Computed values

GaB3N3As (Cm), at 4 GPa
functional: GW (G0W0 from PBE)
remark: doubtful: the step to a band edge, which was taken from another method's bands, may not hold here
calculated lowest direct band-gap energy E_dir: 1.243 eV

Te (P3₁21)
functional: GW (G0W0 from LDA)
calculated lowest direct band-gap energy E_dir: 0.649 eV
observed: band gap 0.33 eV

ordered Na₀.₅Li₀.₅NbO₃ (R3), -0.8% [0001] uniaxial strain
functional: HSE06@PBE
calculated lowest direct band-gap energy E_dir: 5.246 eV

YNbO₄ (P2/c)
functional: PBE0@PBE
calculated lowest direct band-gap energy E_dir: 6.490 eV
observed: YNbO4 (monoclinic fergusonite, C2/c): band gap 4.55 eV (powder, UV-vis diffuse reflectance)

ordered AlP₀.₂₅Sb₀.₇₅ (Amm2)
functional: DFT-HSE06
calculated lowest direct band-gap energy E_dir: 0.983 eV

ordered Mg₀.₅Zn₀.₅O (Pmn2₁)
functional: HSE06@PBE
calculated lowest direct band-gap energy E_dir: 3.653 eV
observed: Mg0.5Zn0.5O (alloy, P63mc): band gap 4.5 eV (film)

WSe₂, two-dimensional crystal, fixed WS₂ cell
functional: revPBE
calculated lowest direct band-gap energy E_dir: 2.061 eV

W₂MoO₉ (P3̄m1), uniaxial [0001] strain of +3%, laterally clamped
functional: HSE06@PBE
calculated lowest direct band-gap energy E_dir: 2.092 eV

NaLi₂CuTiSe₄ (P4̄2m)
functional: DFT-HSE06
calculated lowest direct band-gap energy E_dir: 2.960 eV

ScYAl₂N₄ (P4̄2m)
functional: DFT-PBE
calculated lowest direct band-gap energy E_dir: 1.756 eV

ordered Hf₀.₂₅Zr₀.₇₅O₂ (P4̄m2), -1% [110] uniaxial strain
functional: GW (G0W0 from PBE)
calculated lowest direct band-gap energy E_dir: 5.731 eV

Al₃As₂Sb (P3m1)
functional: HSEsol
calculated lowest direct band-gap energy E_dir: 1.424 eV

GaAl3O6 (R3), +4.5% shear strain between [11-20] and [1-100]
functional: LAK
calculated lowest direct band-gap energy E_dir: 5.950 eV
observed: GaAl3O6 (alloy, R-3c): band gap 7.88 eV (film, XPS energy-loss onset)

SnTiO₄ (F4̄3m)
functional: GW (G0W0 from PBE)
calculated lowest direct band-gap energy E_dir: 6.160 eV

Sr₂ZrSnO₆ (I4/m), +1.5% (001) biaxial strain
functional: PBE0@PBE
calculated lowest direct band-gap energy E_dir: 6.610 eV

Al2AsSb (P3m1)
functional: DFT-HSE06
calculated lowest direct band-gap energy E_dir: 0.911 eV

ScAlN2 (P4/mmm)
functional: rSCAN
calculated lowest direct band-gap energy E_dir: 1.179 eV

In4P3As (P-4m2)
functional: DFT-HSE06
calculated lowest direct band-gap energy E_dir: 0.927 eV

ordered AgTa₀.₅Nb₀.₅O₃ (R3̄)
functional: optB88-vdW
calculated lowest direct band-gap energy E_dir: 1.497 eV

AgCuHgI₄ (P222), -1% (001) biaxial strain
functional: GFN1-xTB (tight binding)
calculated lowest direct band-gap energy E_dir: 2.962 eV

KAgSiF₆ (F4̄3m)
functional: PBE+D3(BJ)
calculated lowest direct band-gap energy E_dir: 3.381 eV

GaY₃N₄ (P3m1)
functional: DFT-r2SCAN
calculated lowest direct band-gap energy E_dir: 1.585 eV

Sr2CaMoO6 (Fm-3m), at 4 GPa
functional: DFT-HSE06
calculated lowest direct band-gap energy E_dir: 3.548 eV
observed: Sr2CaMoO6 (P21/c) at ambient pressure: optical gap 2.7 eV (at room temperature, from the onset of optical absorption)

Y₃AlO₆ (R3), -1.6% (0001) biaxial strain
functional: HSE06@PBE
calculated lowest direct band-gap energy E_dir: 6.856 eV

α-Li₂O, +0.8% (111) biaxial strain
functional: PW91
calculated lowest direct band-gap energy E_dir: 5.289 eV

InGaS2 (P-6m2), -3.6% uniaxial strain along [0001], other dimensions held
functional: HSE06@PBE
calculated lowest direct band-gap energy E_dir: 1.588 eV

Rb₂PtS₂ (Immm), uniaxial [100] strain of -3.6%, laterally clamped
functional: HSE06@PBE
calculated lowest direct band-gap energy E_dir: 3.061 eV

In₃ScO₆ (R3)
functional: DFT-PBEsol
calculated lowest direct band-gap energy E_dir: 2.064 eV

elpasolite Cs₂LiLaBr₆
functional: BLYP
calculated lowest direct band-gap energy E_dir: 3.464 eV

ordered SnS₀.₅Se₁.₅, two-dimensional crystal
functional: PBE+SOC
calculated lowest direct band-gap energy E_dir: 0.823 eV

ordered PbS₀.₅Se₀.₅, two-dimensional crystal
functional: DFT-HSE06
calculated lowest direct band-gap energy E_dir: 1.977 eV

marcasite RuP₂
functional: DFT-PBE
calculated lowest direct band-gap energy E_dir: 0.997 eV